[PBEsol] Ba4SeSTe2 (Pmm2, orthorhombic): atomic volume = 37.7 Å3/atom
[SevenNet-0 (machine-learned potential)] U2SbAsSe2 (P-4m2, tetragonal), superlattice, 1/1 stacking: atomic volume = 23.4 Å3/atom
[PBEsol] LaAgO2 (P2/c, monoclinic): atomic volume = 17.8 Å3/atom
[PET-OMAD-S (machine-learned potential)] InGaAl2Sb4 (P222): atomic volume = 23.9 Å3/atom
[HSE06] rock-salt magnesium monoxide: atomic volume = 9.3 Å3/atom; vs lab value: volume = 9.31 Å³/atom (296 K, diffraction)
[SevenNet-l3i5 (machine-learned potential)] Hf2Ti2Te3Se3 (P-1, triclinic), superlattice, 2/2 stacking: atomic volume = 24.4 Å3/atom
[PBEsol] zeta-Ta4C3 (R-3m): atomic volume = 12.1 Å3/atom
[PET-OMAD-S (machine-learned potential)] PdAu4 (Immm): atomic volume = 16.4 Å3/atom
[rev-vdW-DF2] ZrTiTe4 (C2/m, monoclinic): atomic volume = 28.2 Å3/atom
[HSE06] BaSrNi2S6 (P-3m1), 2 + 2 superlattice: atomic volume = 21.1 Å3/atom
[r2SCAN+SOC] ThSi2-type yttrium disilicide: atomic volume = 19.2 Å3/atom; vs lab value: YSi2 (P6/mmm): volume = 17.71 Å³/atom (diffraction)
[PBEsol] BaSrAg4Al2 (C2/m, monoclinic), superlattice, 2/2 stacking: atomic volume = 24.0 Å3/atom
[LDA] WC-type zirconium monotelluride: atomic volume = 23.3 Å3/atom; vs lab value: volume = 23.68 Å³/atom (diffraction)
[HISS] Ca2La2Zn2Al (R3m, rhombohedral), superlattice, 4/4 stacking: atomic volume = 29.6 Å3/atom
[PBEsol] K2AlInSb2 (P2/m), 2 + 2 superlattice: atomic volume = 33.9 Å3/atom
[r2SCAN] Sr2Ag2PBi (P3m1): atomic volume = 27.0 Å3/atom
[PBEsol] Hf6SnGeN2 (Amm2, orthorhombic), superlattice, 1/1 stacking: atomic volume = 16.4 Å3/atom
[LDA] TiMoS2TeSe (P3m1, trigonal), superlattice, 2/2 stacking: atomic volume = 19.8 Å3/atom
[rigid-ion Morse (force field)] Ba2ZrTiO6 (P4/mmm), 1 + 1 superlattice: atomic volume = 13.9 Å3/atom
[r2SCAN+D3(BJ)] Sc4AuCu2Cd (R-3m): atomic volume = 18.5 Å3/atom
[HSE06+D3] HfTiS4 (P-3m1, trigonal), superlattice, 2/2 stacking: atomic volume = 21.1 Å3/atom
[SevenNet-0 (machine-learned potential)] CaIrPtSiGe (Pmm2), 1 + 1 superlattice: atomic volume = 18.1 Å3/atom
[HSE06] NbIrSi (Pnma, orthorhombic): atomic volume = 14.6 Å3/atom; vs lab value: volume = 14.76 Å³/atom (diffraction)
[r2SCAN] LaCoGeP (P4/nmm): atomic volume = 19.7 Å3/atom